Crystal & Symmetry & System & Functional & Remark & Result & expt. \\
\hline
fresnoite (Ba$_2$O$_8$Si$_2$Ti) & - & +4.5% (001) biaxial strain & r2SCAN & - & volume 15 Å³ per atom & unstrained Ba2O8Si2Ti (P4bm): volume = 14.54 Å³/atom (diffraction) \\
cubic sodium lanthanum zirconium oxide (NaLaZr$_2$O$_6$) & Fm$\bar{3}$m, #225 & - & r2SCAN+D3(BJ)-ATM & - & computed band gap 3.1 eV & - \\
monoclinic zirconium titanium palladium silicide (ZrTiPd$_2$Si$_4$) & Pm, #6 & - & PET-OMAD-S (machine-learned potential) & - & formation energy -0.6 eV per atom & - \\
cubic N$_4$Si$_3$ & Fd$\bar{3}$m, #227 & keeping the Ge$_3$N$_4$ lattice & HSE06@PBE & - & computed band gap 3.8 eV & unstrained N4Si3 (amorphous): band gap = 5.0 eV (approximate value) \\
cubic platinum silicide (PtSi) & P2$_1$3, #198 & - & PBEsol & - & density of states within about 0.2 eV of the Fermi level 0.246 states/eV per atom & - \\
tetragonal GeO$_4$Zr & P$\bar{4}$m2, #115 & - & PBE & doubtful & hole mass (harmonic mean over directions) 1.624 m_e & - \\
orthorhombic molybdenum gallium boride (MoGa$_2$B$_2$) & Imm2, #44 & - & PBEsol & - & density 6.951 g/cm³; mean distance to the nearest neighbour 2.029 Å; lattice constant a 3.200 Å; lattice constant b 6.934 Å; lattice constant c 5.534 Å; mean distance from the Ga site to its 7 nearest neighbours 2.420 Å & - \\
rock-salt CoO & - & keeping the FeO lattice & PBEsol & - & magnetic moment 1.5 μB per atom & - \\
monoclinic Pt$_2$Se$_4$Te$_2$Ti & C2/m, #12 & - & PET-OMat-S (machine-learned potential) & doubtful: it relaxed to a cell whose proportions differ from the given one's by over 8%; without LO-TO splitting & highest zone-center phonon 221 cm⁻¹ & - \\
monoclinic zinc tin oxide (ZnSnO$_2$) & Pm, #6 & - & r2SCAN+rVV10 & - & computed smallest direct gap 1.612 eV & - \\
trigonal PtAuSn$_2$ intermetallic & P$\bar{3}$m1, #164 & - & PBE & without LO-TO splitting & highest zone-center phonon 165 cm⁻¹ & - \\
GaAlAsSb & P3m1 & - & PBE & - & volume 27 Å³ per atom & - \\